monoclinic Sc2In2BN5 (space group Cm, monoclinic)
functional: HSEsol
calculated min. direct gap: 1.823 eV

tetragonal zirconium oxysulfide (space group P4/nmm, tetragonal)
functional: PBE0
calculated min. direct gap: 2.236 eV

trigonal CdPbSSe (space group P3m1, trigonal)
functional: PBE
calculated min. direct gap: 1.196 eV

GaS, sheet, +2.4% biaxial strain in its plane
functional: PBE
calculated min. direct gap: 1.759 eV

InGaAl2S6 (space group R3)
functional: HSE06@PBE
calculated min. direct gap: 2.710 eV

CdPb2Te3 (space group P-3m1)
functional: HSE06
calculated min. direct gap: 1.240 eV

trigonal MgZnSSe (space group P3m1, trigonal), at a pressure of 1.5 GPa
functional: HSE06@PBE
calculated min. direct gap: 3.037 eV

rhombohedral ordered In0.5Ga0.5Se (space group R3m, rhombohedral)
functional: PBE+D3(BJ)
calculated min. direct gap: 0.325 eV

orthorhombic AlBN2 (space group Pmma, orthorhombic), at a pressure of 4.5 GPa
functional: HSE06@PBE
calculated min. direct gap: 3.972 eV

ordered MoS0.5Se1.5, two-dimensional (2D) nanosheet, uniaxially strained by -3% along a shortest lattice vector
functional: PBEsol
calculated min. direct gap: 1.562 eV

hexagonal GaB5N6 (space group P-62m, hexagonal), in the unit cell of InB5N6
functional: r2SCAN+D3(BJ)
calculated min. direct gap: 4.306 eV

MgCd2Zn3O6 (space group Cm), +2.4% biaxial strain in the (100) plane
functional: LDA
calculated min. direct gap: 0.419 eV

orthorhombic Sr2LaNbO6 (space group Pmm2, orthorhombic), biaxial ε∥ = +3%, (001) plane
functional: PBE0@PBE
calculated min. direct gap: 4.787 eV

trigonal Y2InN3 (space group P-3m1, trigonal)
functional: HSEsol
calculated min. direct gap: 1.887 eV

orthorhombic TiSiO4 (titanium orthosilicate) (space group Cmmm, orthorhombic), biaxial ε∥ = -2%, (001) plane
functional: HSE06
calculated min. direct gap: 2.639 eV

triclinic PtPdSe2S2 (space group P-1, triclinic), [001] axis strained uniaxially by -3%
functional: PBE0@PBE
calculated min. direct gap: 1.989 eV

tetragonal Ca3Ti2SnO9 (space group P4/mmm, tetragonal), in the unit cell of Pb3Ti2SnO9
functional: PBE0
calculated min. direct gap: 4.508 eV

rutile tin dioxide (space group P4_2/mnm, tetragonal)
functional: LDA
calculated min. direct gap: 0.596 eV
measured: band gap 3.6 eV (tetragonal)

hexagonal InS (indium monosulfide) (space group P6_3/mmc, hexagonal), initial structure: P63/mmc
functional: LDA
calculated min. direct gap: 0.482 eV
measured: InS (β, orthorhombic): smallest direct gap 2.58 eV

rhombohedral CsLaNF (space group R3m, rhombohedral), [11-20] axis strained uniaxially by -3%
functional: PBEsol
calculated min. direct gap: 1.423 eV

trigonal GeSi5 (space group P3m1, trigonal)
functional: PBE
calculated min. direct gap: 1.356 eV

ZrTiO4 (space group I-4m2), +2% biaxial strain in the (001) plane
functional: HSE06
calculated min. direct gap: 4.046 eV
measured: unstrained ZrTiO4 (alloy, Pbcn): band gap 3.65 eV (diffuse reflectance at room temperature)

orthorhombic ordered Mg0.5Zn0.5O (space group Pmn2_1, orthorhombic), at a pressure of 10 GPa
functional: r2SCAN+rVV10
calculated min. direct gap: 2.539 eV
measured: Mg0.5Zn0.5O (alloy, P63mc): band gap 4.5 eV (film)

PbSnO2 (space group Cmc21)
functional: HSE06
calculated min. direct gap: 2.412 eV